Calculated properties

Experiment gives Y2Si2O7 (P21/c) a density of 4.04 g/cm³ (γ, theoretical (X-ray) density). With DFT-r2SCAN, we obtain for γ-Y2Si2O7 in P21/c a unit-cell edge length a of 4.704 Å, a b lattice parameter of 10.85 Å, a lattice constant c of 5.594 Å, a D_calc of 4.047 g cm⁻³, a mean nearest-neighbour distance of 1.742 Å and a β (conventional cell) of 96.08 degrees.
In experiments on unstrained AgCu (amorphous), the density is 9.75 g/cm³ (metallic glass). Calculations on AgCu in P21/m (+1.5% uniaxial strain along [001]) with DFT-r2SCAN yield a unit-cell edge length a of 6.789 Å, a b lattice parameter of 2.780 Å, a lattice constant c of 7.037 Å, a D_calc of 9.803 g cm⁻³, a mean nearest-neighbour distance of 2.592 Å and a shortest center-to-vertex distance in the Cu coordination polyhedron of 2.493 Å.
Calculations on In4NSb3 in R3m (at 1.5 GPa) with DFT-r2SCAN yield a unit-cell edge length a of 4.326 Å, a lattice constant c of 43.17 Å, a D_calc of 5.971 g cm⁻³, a mean nearest-neighbour distance of 2.567 Å, a shortest center-to-vertex distance in the Sb coordination polyhedron of 2.737 Å and a distance from Sb to its farthest first-shell neighbor of 2.830 Å.
With DFT-r2SCAN, we obtain for Bi3In3Se7S in No. 160 a unit-cell edge length a of 8.449 Å, a lattice constant c of 20.45 Å, a D_calc of 6.131 g cm⁻³, a mean nearest-neighbour distance of 2.728 Å, a shortest center-to-vertex distance in the Se coordination polyhedron of 2.681 Å and a distance from Se to its farthest first-shell neighbor of 2.975 Å.
Calculations on SnBeS2 (tin beryllium sulfide) in No. 166 (1.5 GPa) with DFT-r2SCAN yield a unit-cell edge length a of 3.560 Å, a lattice constant c of 19.22 Å, a D_calc of 4.528 g cm⁻³, a mean nearest-neighbour distance of 2.505 Å and a mean distance between the tin site and the 6 closest atoms of 2.864 Å.
With DFT-r2SCAN, we obtain for intermetallic Ti8AgPdZn2 in No. 139 a unit-cell edge length a of 4.232 Å, a lattice constant c of 21.82 Å, a D_calc of 6.185 g cm⁻³ and a mean nearest-neighbour distance of 2.774 Å.
Calculations on MnAl2TiO6 (manganese aluminum titanium oxide) in No. 146 (-0.5% equibiaxial strain in (0001)) with DFT-HSE06 (remark: not the ground state) yield a unit-cell edge length a of 4.944 Å, a lattice constant c of 13.34 Å, a D_calc of 4.458 g cm⁻³, a mean nearest-neighbour distance of 1.893 Å, a shortest center-to-vertex distance in the O coordination polyhedron of 1.844 Å and a distance from O to its farthest first-shell neighbor of 2.306 Å.
Calculations on CmPt2 in No. 227 with DFT-PBEsol yield a unit-cell edge length a of 7.629 Å, a D_calc of 19.06 g cm⁻³, a mean nearest-neighbour distance of 2.852 Å, a shortest bond length from curium to its first coordination sphere of 3.163 Å and a largest Cm–neighbour separation in the first coordination sphere of 3.304 Å.
As measured, RbSc5Te8 (C2/m) has a = 21.306, b = 4.139, c = 10.22 Å (on the paper's own axes). Calculations on RbSc5Te8 (rubidium scandium telluride) in No. 12 (+2% strain applied along the [100] axis) with DFT-r2SCAN yield a unit-cell edge length a of 21.96 Å, a b lattice parameter of 4.173 Å, a lattice constant c of 10.29 Å, a D_calc of 4.850 g cm⁻³, a mean nearest-neighbour distance of 2.969 Å and a shortest center-to-vertex distance in the Rb coordination polyhedron of 3.882 Å.
Calculations on Pd3Co2In2 in C2/m (-3% biaxial strain in the (100) plane) with DFT-PBEsol yield a unit-cell edge length a of 8.786 Å, a b lattice parameter of 3.954 Å, a lattice constant c of 5.927 Å, a D_calc of 10.85 g cm⁻³, a mean nearest-neighbour distance of 2.518 Å and a shortest center-to-vertex distance in the Pd coordination polyhedron of 2.569 Å.
Experiment gives PdTe (kotulskite, nickeline type, P63/mmc) a density of 9.18 g/cm³. With DFT-r2SCAN, we obtain for palladium monotelluride in No. 225 a unit-cell edge length a of 5.570 Å, a D_calc of 8.993 g cm⁻³, a mean nearest-neighbour distance of 2.785 Å, a shortest center-to-vertex distance in the Pd coordination polyhedron of 2.785 Å and a distance from Pd to its farthest first-shell neighbor of 2.785 Å.
Calculations on Re2S2TeSe in No. 44 with DFT-r2SCAN yield a unit-cell edge length a of 6.937 Å, a b lattice parameter of 7.150 Å, a lattice constant c of 9.853 Å, a D_calc of 8.741 g cm⁻³ and a mean nearest-neighbour distance of 2.457 Å.
In experiments on Pd3Nb (I4/mmm), a = 3.87, c = 7.96 Å (diffraction). With DFT-r2SCAN, we obtain for D022 Pd3Nb in No. 139 a unit-cell edge length a of 3.905 Å, a lattice constant c of 8.028 Å, a D_calc of 11.18 g cm⁻³, a mean nearest-neighbour distance of 2.761 Å, a shortest center-to-vertex distance in the Nb coordination polyhedron of 2.761 Å and a distance from Nb to its farthest first-shell neighbor of 2.800 Å.
In experiments on C6H4BrNO (P21/c), a = 15.06 Å (290 K, X-ray diffraction, on the paper's own axes). Calculations on C6H4BrNO in No. 14 (6 GPa) with HSE06+D3 yield a unit-cell edge length a of 14.49 Å, a b lattice parameter of 5.829 Å, a lattice constant c of 5.914 Å, a D_calc of 2.500 g cm⁻³, a mean nearest-neighbour distance of 1.207 Å and a shortest center-to-vertex distance in the N coordination polyhedron of 1.301 Å.
With DFT-HSE06, we obtain for Ag3AuHg2O8 (silver gold mercury oxide) in No. 2 a unit-cell edge length a of 5.985 Å, a b lattice parameter of 5.999 Å, a lattice constant c of 6.558 Å, a D_calc of 9.628 g cm⁻³, a mean nearest-neighbour distance of 2.049 Å and a shortest center-to-vertex distance in the Hg coordination polyhedron of 2.453 Å.
With DFT-r2SCAN, we obtain for AlGa4As2Sb3 in No. 44 a unit-cell edge length a of 4.219 Å, a b lattice parameter of 21.03 Å, a lattice constant c of 5.951 Å, a D_calc of 5.163 g cm⁻³ and a mean nearest-neighbour distance of 2.526 Å.